crystal & symmetry & case & theory & remark & result & measured \\
\hline
trigonal ordered Mg$_{0.5}$Cd$_{0.5}$Te & P3m1 & (0001) in-plane biaxial strain of +1.5%, no out-of-plane cell relaxation & WC & - & electron effective mass 0.10 m_0 & - \\
trigonal CoCu$_5$Sn$_6$ & P-3m1 & +2% uniaxial deformation along [1-100] & DFT-PBE & - & strain averaged over the two transverse directions -0.697 % & - \\
tetragonal ordered MgS$_{0.5}$Te$_{0.5}$ & P-4m2 & - & DFT-PBE & without LO-TO splitting & maximum zone-center phonon frequency (no LO-TO splitting) 293 cm^-1 & - \\
LiBiCl$_4$ & - & 2D sheet, under an in-plane biaxial strain of -1.5% & HSE06@PBE & - & theoretical electronic band gap 3.90 eV & - \\
tetragonal LaLuAl$_2$O$_6$ & I-42m & - & DFT-PBEsol & - & electron effective mass 0.69 m_0 & - \\
monoclinic Ge$_2$HfN$_4$ & Cc & (100) in-plane biaxial strain of +0.5% & DFT-PBEsol & - & unit-cell edge length a 6.417 angstrom; lattice parameter b 9.956 angstrom; cell length c 5.878 angstrom; calculated density 7.653 g/cc; avg. NN distance r$_{NN}$ 1.860 angstrom; minimum distance from N to its nearest neighbors 1.790 angstrom & - \\
SnSi4 & C2/m & - & HSE06@PBE & - & theoretical lowest direct band-gap energy E$_{dir}$ 1.062 eV & - \\
monoclinic LaCuSTe & P2$_1$/c & (010) in-plane biaxial strain of -1.5% & DFT-PBEsol & - & cell volume per atom 22.2 Å3/atom & unstrained LaCuSTe (P21/c): volume 23.46 Å³/atom (153 K, diffraction) \\
BaSrZrNbO6 & F-43m & +1.6% biaxial strain in the (110) plane & RPBE & - & D(E) averaged from about 0.2 eV below to about 0.2 eV above E$_F$ 0.212 states/eV per atom & - \\
hexagonal TaWAs$_2$Cl$_2$ & P-6m2 & under 8 GPa & PBE+D3(BJ) & - & D(E) averaged from about 0.2 eV below to about 0.2 eV above E$_F$ 0.476 states/eV per atom & - \\
CuSe & P4/nmm & - & PW91 & doubtful: it includes the strain energy of another functional's geometry & energy difference ΔE with respect to the P63/mmc phase 66.71 meV/atom & - \\
rhombohedral Al$_3$NO$_3$ & R-3m & - & DFT-PBE & - & theoretical lowest direct band-gap energy E$_{dir}$ 4.018 eV & - \\
WO3 & Pm-3m & -3% biaxial strain in the (110) plane, other dimensions held & DFT-PBE & - & strain energy per atom 48.15 meV/atom; average in-plane stress (tensile positive) -19.11 GPa & - \\
trigonal Zr$_6$CN$_5$ & P-3m1 & - & PET-MAD-S 1.6 (machine-learned potential) & - & second-order elastic constant C$_{44}$ 168.1 GPa; Hill-averaged Poisson ratio 0.229; speed of sound (longitudinal, polycrystalline) 7.516 km/s; speed of sound (shear waves, polycrystal) 4.456 km/s; Debye characteristic temperature from elastic data 636.1 K & - \\
monoclinic AlB$_3$N$_3$P & Cm & (001) in-plane biaxial strain of +1% & DFT-PBEsol & - & cell volume per atom 10.0 Å3/atom & - \\
GeSi2N4 & Cc & -0.8% uniaxial strain along [010] & HSE06@PBE & - & theoretical electronic band gap 4.79 eV & - \\
tetragonal SrCaRu$_2$O$_6$ & I-42m & - & WC & - & total magnetic moment per atom 0.31 μB per atom & - \\
cubic CaFe$_3$Cr$_4$O$_{12}$ & Im-3 & - & PBE+U & - & total magnetic moment per atom 0.20 μB per atom & - \\
Li2MgNb2O7 & I4/mmm & - & DFT-PBE & - & electron effective mass 0.44 m_0 & - \\
orthorhombic Y$_2$Re$_4$SiGeC$_2$ & Amm2 & under 6 GPa & DFT-r2SCAN & - & D(E) averaged from about 0.2 eV below to about 0.2 eV above E$_F$ 0.457 states/eV per atom & - \\
alpha-cristobalite-like carbon dioxide & - & - & DFT-PBE & - & calculated density 3.111 g/cc; avg. NN distance r$_{NN}$ 1.380 angstrom; unit-cell edge length a 4.075 angstrom; cell length c 5.659 angstrom; average of the 4 shortest interatomic distances from the C site 1.405 angstrom & CO2 (cubic, Pa-3): density 1.56 g/cm³ (194 K) \\
monoclinic SbAsF$_6$ & Pm & - & PBE+D3(BJ) & - & reciprocal of the direction-averaged inverse hole effective mass 2.134 m_0 & - \\
trigonal TiSiC$_2$ & P3m1 & (0001) in-plane biaxial strain of +2.4% & DFT-PBE & - & cell volume per atom 12.0 Å3/atom & - \\
In3GaSe2S2 & P3m1 & -1.5% biaxial strain in the (0001) plane & PBE+D3(BJ) & - & electron effective mass 0.13 m_0 & - \\
orthorhombic ordered Mg$_{0.5}$Cd$_{0.5}$Se & Fdd2 & - & DFT-PBEsol & - & cell volume per atom 27.1 Å3/atom & - \\
orthorhombic titanium trialuminide & Pmm2 & - & DFT-PBE & - & bulk modulus K 97 GPa & TiAl3 (tI8, I4/mmm): bulk modulus 105.6 GPa (polycrystal, average of single-crystal constants) \\
monoclinic GaSiGe$_2$ & P2 & - & DFT (LDA) & doubtful & D(E) averaged from about 0.4 eV below to about 0.4 eV above E$_F$ 0.337 states/eV per atom & - \\
trigonal MgHgNF & P3m1 & - & DFT-PBE & - & VRH shear modulus G 21.89 GPa; Hill-averaged Young's modulus 59.21 GPa; second-order elastic constant C$_{11}$ 88.14 GPa; second-order elastic constant C$_{12}$ 57.96 GPa; second-order elastic constant C$_{13}$ 44.65 GPa; second-order elastic constant C$_{33}$ 136.4 GPa & - \\
wurtzite InAs & P63mc & +1.2% biaxial strain in the (11-20) plane & SevenNet-l3i5 (machine-learned potential) & - & strain energy per atom 2.254 meV/atom; average in-plane stress (tensile positive) 1.014 GPa & - \\
SiGe & R-3m & +1.5% biaxial strain in the (0001) plane & optB88-vdW & - & strain energy per atom 5.331 meV/atom; average in-plane stress (tensile positive) 2.498 GPa & - \\
RbYAg8 & C2/m & - & PET-OMAD-S (machine-learned potential) & - & min. optical phonon freq. at Γ (imag. as negative) 45.20 cm^-1 & - \\
Ba2Au3Sb3O8 & R32 & at 7.5 GPa & PBE+rVV10L & - & D(E) averaged from about 0.4 eV below to about 0.4 eV above E$_F$ 0.353 states/eV per atom & - \\